Computed values

crystal & symmetry & system & theory & remark & result & measured \\
\hline
Al$_2$NiCo & Fm$\bar{3}$m, No. 225 & - & optB88-vdW & - & bulk modulus B 164 GPa & - \\
Sb$_3$AsS$_3$ & R3m, No. 160 & using the Tl$_3$AsS$_3$ cell parameters & GGA-PBEsol & - & calculated E$_g$^dir 1.126 eV & - \\
CuBiCl4 & C2/m & - & PET-OMat-S+D3(BJ) (machine-learned potential) & without LO-TO splitting & top zone-centre optical mode 242 cm⁻¹ & - \\
Zn$_2$Y & P6$_3$/mmc, No. 194 & - & GGA-PBEsol & - & formation energy per atom -0.35 eV/atom & Zn2Y (Imma): formation enthalpy = -143.8 kJ/mol, or -0.4968 eV/atom (powder, 298 K, zinc vapour pressure by dew point) \\